Simulation summary

At the r2SCAN level, monoclinic Ta₃C in C2/m shows a volume of 14.9 Å³ per atom.
At the r2SCAN level, tetragonal V₂Mo in I4/mmm shows a volume of 13.9 Å³ per atom.
At the r²SCAN+rVV10 level, monoclinic Sn₃S₅ in P2₁/m shows a volume of 24.1 Å³ per atom.
According to r2SCAN, triclinic LiTiVC₁₄S₄ in P1 has a volume of 12.2 Å³ per atom.
In experiments on SiO2 (P3121), the volume is 12.56 Å³/atom (diffraction). According to r2SCAN, SiO2 in Ama2 has a volume of 15.1 Å³ per atom.
According to r2SCAN, YZn2MoO6 in P1 has a volume of 12.1 Å³ per atom.
According to HSE06, NiTi2NbN5 in Cm has a volume of 10.8 Å³ per atom.
At the r2SCAN level, monoclinic La₃Zr₅Ta₂ in P2₁/m shows a volume of 26.6 Å³ per atom.
At the r2SCAN level, Hf5Ti2B2 in Cmmm shows a volume of 17.1 Å³ per atom.
According to r2SCAN, orthorhombic AgGeF₃ in Pnma has a volume of 16.5 Å³ per atom.
At the rev-vdW-DF2 level, monoclinic Bi₆Po₂Te₄Se₃ in C2/m shows a volume of 33.3 Å³ per atom.
According to r2SCAN, orthorhombic SrNi₄Si in Pnma has a volume of 15.0 Å³ per atom.
According to r2SCAN, orthorhombic Ta₃Ge in Pnma (without spin polarization) has a volume of 17.2 Å³ per atom.
According to r2SCAN, MgV2TcO6 in R3 has a volume of 10.2 Å³ per atom.
At the r2SCAN level, In3Ge2 in P321 (no spin) shows a volume of 26.9 Å³ per atom.
Measurements on Ge (Fd-3m) find a volume of 22.64 Å³/atom (298 K, diffraction). At the r2SCAN level, tetragonal germanium in I4̄2d shows a volume of 19.5 Å³ per atom.
At the r²SCAN+rVV10 level, monoclinic gallium(III) telluride in C2/m (without spin polarization) shows a volume of 32.0 Å³ per atom.
At the r2SCAN level, monoclinic CeFeAl₃Si in P2₁/m shows a volume of 17.3 Å³ per atom.
According to r²SCAN+rVV10, monoclinic VOSe in P2/m has a volume of 15.7 Å³ per atom.
At the r2SCAN level, hexagonal Co₃Ni₃P₂S in P6̄2m shows a volume of 10.6 Å³ per atom.
According to r²SCAN+U, monoclinic La₄Cu₄O₉ in Pm has a volume of 17.1 Å³ per atom.
According to r²SCAN+rVV10, monoclinic SnN₂O₆ in P2₁/m has a volume of 13.7 Å³ per atom.
According to r2SCAN, orthorhombic (NH₄)₂KSiF₇ in P2₁2₁2₁ has a volume of 9.2 Å³ per atom.
At the r²SCAN+rVV10 level, monoclinic NiSi₂S₅ in P2₁ shows a volume of 19.6 Å³ per atom.
At the r²SCAN+rVV10 level, Al2HfS5 in I-4m2 shows a volume of 20.0 Å³ per atom.
At the r²SCAN+rVV10 level, Ni3InP5 in Pmn21 shows a volume of 14.5 Å³ per atom.
When TaS3 (P21/m) is measured, the volume is 18.55 Å³/atom (293 K, diffraction). At the r²SCAN+rVV10 level, triclinic tantalum trisulfide in P1̄ shows a volume of 19.0 Å³ per atom.
At the r²SCAN+rVV10 level, monoclinic LaTiAs₂ in P2₁/m shows a volume of 24.4 Å³ per atom.
At the r²SCAN+U+rVV10 level, triclinic Mg₂MnSnO₆ in P1̄ shows a volume of 10.4 Å³ per atom.
According to r²SCAN+rVV10, orthorhombic LaNbV₂Se₅ in Cmcm has a volume of 21.9 Å³ per atom.
At the r²SCAN+rVV10 level, trigonal CuGaP in P3m1 shows a volume of 17.3 Å³ per atom.
According to r2SCAN, hexagonal V₂GaC in P6₃/mmc has a volume of 11.8 Å³ per atom.